Calculated properties

| Formula | Space group | System | Theory | Remark | Result | observed |
|---|---|---|---|---|---|---|
| Ru7Zr4As6 | Im-3m | - | revTPSS | - | volume 15.6 Å³/atom | - |
| ZrThBa2O6 | P21/c | - | DFT-HSE06 | - | theoretical band gap 5.41 eV | - |
| AlTe2 | P-3m1 | - | rev-vdW-DF2 | - | volume 28.4 Å³/atom | - |
| NaCsS | P63/mmc | - | rev-vdW-DF2 | - | volume 31.7 Å³/atom | NaCsS (P4/nmm): volume = 30.43 Å³/atom (diffraction) |
| Bi2TbO4Cl | P4/mmm | - | r²SCAN for the defects, against the other code's G0W0 band edges | - | p-type doping limit above G0W0's valence-band top 1.47 eV; n-type doping limit below G0W0's conduction-band bottom -0.78 eV | - |
| TaSe3 | P21/m | (101) surface | r²SCAN+rVV10 | - | work function 4.94 eV | - |
| ArXe35 (10-13) surface | P-6m2 | - | r²SCAN+rVV10 | - | surface energy 0.07 J/m2 | - |
| Ba6GeO2 | C2/m | - | r²SCAN+rVV10 | the magnetic order is undecided | net magnetic moment 0.00 μB/atom | - |
| MoBe2 | Fd-3m | (211) surface | DFT-r2SCAN | - | work function 4.39 eV | - |
| BaO | P-6m2 | - | r²SCAN+rVV10 | - | bulk modulus 77 GPa | BaO (halite, Fm-3m): bulk modulus = 66.2 GPa (isothermal) |
| BiRhO3 | Cmcm | - | G0W0 with the Wannier-Mott model (from r²SCAN) | estimated for the indirect exciton, with the direct one at 1.83 eV, and with the binding by the Wannier-Mott model | theoretical optical gap by G0W0 and the Bethe-Salpeter equation 1.49 eV | BiRhO3 (Pnma): band gap = 1.3 eV (powder, diffuse reflectance) |
| MoTa12O33 | C2 | - | DFT-HSE06 | - | volume 13.8 Å³/atom | - |
| SrCaW2O8 | P-1 | - | DFT-HSE06 | - | theoretical band gap 6.60 eV | - |
| spinel CdLu2Se4 | - | - | r²SCAN+rVV10 | - | density 6.80 g/cm³; energy above competing phases -5 meV/atom; cohesive energy 4.75 eV/atom | density = 6.7 g/cm³ (spinel) |
| Sn7Co3 | Im-3m | - | DFT-r2SCAN | - | formation energy 0.13 eV/atom | - |
| TiNbIr2B5 | P-3m1 | - | DFT-r2SCAN | - | bulk modulus 256 GPa | - |
| TcGa14MgN16 | Cm | - | DFT-r2SCAN | the magnetic order is undecided | largest atomic moment 0.51 μB; magnetisation 0.03 T; lead of parallel spins over the best other order 0.0 meV per magnetic atom | - |
| KLa2SbTe2 | P-3m1 | - | r²SCAN+rVV10 | - | formation energy -1.67 eV/atom | - |
| Ge5O25As6 | R-3c | - | G0W0 with spin-orbit coupling | - | theoretical band gap 6.06 eV | - |
| ZrGa6CdCu16B8S32 | I-4 | - | r²SCANh | - | net magnetic moment 0.00 μB/atom | - |
| Ca3NaSiS3 | Pban | - | DFT-r2SCAN | - | net magnetic moment 0.00 μB/atom | - |
| KSr2YPtZn3 | P-6m2 | - | r²SCAN+rVV10 | the magnetic order is undecided | largest atomic moment 0.02 μB; magnetisation 0.01 T; size of the spin polarisation at Fermi level 17 % | - |
| ordered Ba6Ga1.5Al0.5TeO12 (001) surface | Pm | - | band alignment in G0W0 (on r²SCAN's bands) | - | ionisation energy by G0W0 at the most stable face 4.57 eV; electron affinity by G0W0 -0.08 eV | - |
| KAu3S2 | P-3m1 | - | DFT-r2SCAN | - | energy above competing phases 28 meV/atom | - |
| Ti4CaSiN3 | P4/nmm | - | DFT-r2SCAN | the magnetic order is undecided | net magnetic moment 0.00 μB/atom | - |
| Hf4InS8 (0001) surface | R3m | - | DFT-r2SCAN | - | surface energy 0.05 J/m2 | - |
| NpAgO4 | Pbcm | - | DFT-r2SCAN | - | volume 13.7 Å³/atom | - |
| Zn2Cd2PSeSBr | Pc | - | DFT-HSE06 | - | theoretical least direct gap 2.17 eV | - |
| CdMg5O6 | C2/m | - | DFT-r2SCAN | - | formation energy -2.63 eV/atom | - |
| Al2Be2CsSbTe4 (001) surface | P-421m | - | HSE06, as a correction to r²SCAN+rVV10 | - | ionisation energy by HSE06 1.35 eV; electron affinity by HSE06 at the most stable face -0.65 eV | - |
| MnZr4N5 | I4/m | - | DFT-r2SCAN | - | bulk modulus 244 GPa | - |
| CaO | P4/mmm | - | DFT-r2SCAN | - | density 3.18 g/cm³; energy above competing phases 83 meV/atom; cohesive energy 5.60 eV/atom | CaO (Fm-3m): cohesive energy = 257 kcal/mol, or 5.57 eV per atom; CaO (cubic, Fm-3m): density = 3.34 g/cm³ (298 K) |